* Cs2HI (P4/mbm, tetragonal), (001) in-plane biaxial strain of +1%: DFT-LDA theoretical smallest direct gap 2.749 eV
* CZSiS (Cu2ZnSiS4) (Pmn2_1, orthorhombic), +1.5% [010] uniaxial strain: r²SCAN0 theoretical smallest direct gap 3.713 eV [lab value: unstrained Cu2ZnSiS4 (wurtz-stannite, Pmn21): smallest direct gap = 3.32 eV (300 K)]
* Pb5SrTe6 (C2/m, monoclinic): HSE06 hybrid DFT theoretical smallest direct gap 1.555 eV, hole mass (harmonic mean over directions) 0.198 m_e
* SnGe2SiO8 (Cmmm, orthorhombic), +1.6% axial strain along [010] at fixed cross-section: HSE06@PBE theoretical smallest direct gap 3.625 eV
* Al2GaP3 (P3m1, trigonal), -1.6% [0001] uniaxial strain: r2SCAN meta-GGA theoretical smallest direct gap 2.361 eV
* Hf4Pd4TlInSb2 (I-4): HSE06 hybrid DFT theoretical smallest direct gap 0.537 eV
* BiCs6SbSe6 (R3m, rhombohedral): HSE06 hybrid DFT theoretical smallest direct gap 2.528 eV, hole mass (harmonic mean over directions) 2.253 m_e, median energy of the optical transitions 6.166 eV
* Cl (Cmce): HSE06+D3 theoretical smallest direct gap 4.410 eV, energy relative to the I-43m structure -65.74 meV/atom
* Hf2ZrBa3O9 (P4/mmm, tetragonal), at 3 GPa: HSE06 hybrid DFT theoretical smallest direct gap 5.120 eV
* Ti2GaCuO6 (R3, rhombohedral), (10-10) in-plane biaxial strain of -2.4%: HSE06 hybrid DFT theoretical smallest direct gap 2.083 eV
* BaSiCl6 (Fm-3m, cubic): HSEsol+SOC theoretical smallest direct gap 4.330 eV
* B5AlN4P2 (R3, rhombohedral): GFN1-xTB (tight binding) theoretical smallest direct gap 1.526 eV
* BaSrScNbO6 (R3): DD-r²SCANH theoretical smallest direct gap 5.080 eV
* BScN2 (P-3m1): r²SCAN+rVV10 theoretical smallest direct gap 0.449 eV
* GaCdSbS (R3m, rhombohedral): DFT (PBEsol) (remark: doubtful: the gap is so narrow that the bands may be crossed or inverted) theoretical smallest direct gap 0.092 eV
* alpha-CO (P213), at 0.5 GPa: HSE06+D3 theoretical smallest direct gap 7.860 eV
* Li2CdSiS2Se2 (Cc), -1.5% biaxial strain in the (001) plane: DFT (PBEsol) theoretical smallest direct gap 2.026 eV
* orthorhombic SiP (Cmc21): AK13 theoretical smallest direct gap 2.079 eV [lab value: band gap = 1.71 eV]
* Cr2GaNaO8 (C2/m, monoclinic), +3.6% biaxial strain in (100), no Poisson relaxation: DFT (PBEsol) theoretical smallest direct gap 2.164 eV
* BiTeF (P6_3mc, hexagonal): DD-RSH-CAM theoretical smallest direct gap 1.954 eV
* Ga6TeSe2S3 (P3m1), +1.5% uniaxial strain along [1-100]: HSE06+D3 theoretical smallest direct gap 0.760 eV, energy relative to the unstrained cell 1.784 meV/atom, uniaxial stress, positive in tension 1.370 GPa
* ZnAl2O4 spinel (Fd-3m), +1% uniaxial strain along [110]: DD-r²SCANH theoretical smallest direct gap 7.433 eV
* Au2SiO3 (P2_1/m, monoclinic): HSE06+D3(BJ) theoretical smallest direct gap 2.279 eV
* NbSn2Al3Ca3O14 (P321, trigonal): DD-RSH-CAM theoretical smallest direct gap 6.416 eV